DFT results

[DFT (r2SCAN)] nitratine (NaNO₃) [#167]: C11 = 69.7 GPa, C12 = 24.1 GPa, C13 = 20.9 GPa, C33 = 36.6 GPa, C44 = 16.7 GPa, C14 = 11.2 GPa [expt.: C11 = 54.6 GPa (nitratine, single crystal, 298 K), C12 = 21.01 GPa (ultrasonic), C13 = 19.3 GPa (nitratine, single crystal, 298 K), C33 = 37.4 GPa (soda niter, single crystal, 298 K), C44 = 11.3 GPa (nitratine, single crystal, 298 K)]
[r²SCAN shifted to the HSE06 gap] Ra2GdSbO6 [Fm-3m]: long-wavelength refractive index = 1.97, clamped-ion dielectric permittivity ε(∞) = 3.89, optical constant n at 589 nm = 2.00, νd = 44, optical absorption edge at 1 μm⁻¹ (direct transitions only) = 5.46 eV, calculated absorption threshold measured from the band-gap energy = 0.21 eV
[r²SCAN+rVV10] Rb4Mg3SnCl12 [Im-3m]: V/N = 27 A^3/atom
[DFT (r2SCAN)] NiZr₆N₄ [#63]: V/N = 14 A^3/atom
[hybrid DFT (HSE06)] ScF3 [R-3c]: calculated lowest direct bandgap = 8.90 eV, calculated band gap with SOC = 8.88 eV
[DFT (r2SCAN)] ZrTiRh [#129]: ρλ product along the least favorable axis = 29.0 ×10⁻¹⁶ Ω m²
[hybrid DFT (HSE06)] CsNaRu₂O₈ [#12]: calculated Eg = 1.6 eV
[DFT (r2SCAN)] RbRhF4 [C2/c]: electric field gradient Vzz at Rb = 1.41 ×10²¹ V/m², rubidium electric field gradient (EFG) asymmetry parameter = 0.63, Rb quadrupolar coupling magnitude = 4.55 MHz, max. NQR freq. (Rb) = 2.42 MHz, electric field gradient Vzz at Rh = -10.7 ×10²¹ V/m², rhodium electric field gradient (EFG) asymmetry parameter = 0.07
[r²SCAN+U] Cu₂FeIrO₄ [#164]: energy separation to the next valence band of the same spin = 0.01 eV
[r²SCAN+rVV10] CeHIBr [#164]: DOS-weighted average of E − E_VBM over occupied I 5p states = -2.91 eV, number of electrons in occupied 4p states per Br atom = 5.3, DOS-weighted average of E − E_VBM over occupied Br 4p states = -3.77 eV
[DFT (r2SCAN)] SrLaSn [P63/mmc]: number of electrons in occupied 5p states per Sn atom = 3.4, normalized first moment of the occupied Sn 5p projected density of states about EF = -2.07 eV
[r²SCAN+rVV10 shifted to the HSE06 gap] CsCeGeSe₄ [#4]: refractive index at 589 nm approximately along c* = 2.23, index of refraction for b-polarized light (589 nm) = 2.33, refractive index at 589 nm in a direction 7° from the a axis = 2.35
[DFT (r2SCAN)] Cs₂KZrF₆ [#148]: hole eff. mass (ab plane) = 37 m_0
[DFT (r2SCAN)] Sc₂TaRh₅B₂ [#127]: average Bader volume of Sc = 9.8 Å^3, average Bader volume of Ta = 13.4 Å^3, average Bader volume of Rh = 17.5 Å^3, average Bader volume of B = 8.1 Å^3
[DFT (r2SCAN)] ScPt₂Sn [#59]: density of states at the Fermi level = 0.50 per eV per atom
[DFT (r2SCAN)] La₂MgIn [#47]: mean Bader charge on lanthanum atoms = 0.90 e, mean Bader charge on magnesium atoms = -0.31 e, mean Bader charge on indium atoms = -1.49 e
[DFT (r2SCAN)] Li₄AlTcO₆ [#5]: V/N = 9 A^3/atom
[r²SCAN+rVV10] C₁₈H₁₅N₃O [#2]: formation enthalpy = 0.0 eV per atom
[r²SCAN+rVV10] γ-In₂S₃ [#164]: electric field gradient Vzz at In = 9.30 ×10²¹ V/m², indium electric field gradient (EFG) asymmetry parameter = 0.00, In quadrupolar coupling magnitude = 174 MHz, max. NQR freq. (In) = 28.9 MHz
[r²SCAN+rVV10] Rb₃Pu₂TiSe₆ [#12]: DOS-weighted average of E − E_VBM over occupied Ti 3d states = -2.14 eV, number of electrons in occupied 4p states per Se atom = 4.8, DOS-weighted average of E − E_VBM over occupied Se 4p states = -2.84 eV
[DFT (r2SCAN)] Ce₄IrBr₅ [#12], 193Ir Mössbauer spectrum: Ir isomer shift δ (vs. Ir metal) = 3.72 mm/s
[DFT (r2SCAN)] Hf₄C₂BiSe [#187]: ρλ product along the least favorable axis = 62.0 ×10⁻¹⁶ Ω m²
[DFT (r2SCAN)] Co3SnB [Pm-3m]: G = 96.7 GPa, Young's modulus E = 248 GPa, Poisson's ratio = 0.28, D_calc = 8.87 g/cm³, B = 188 GPa, universal elastic anisotropy index = 0.60
[DFT (r2SCAN)] Pt₉In₂Ga [#123]: real part of the dielectric constant at a wavelength of 633 nm = 6.5, imaginary part of the dielectric constant at a wavelength of 633 nm = 41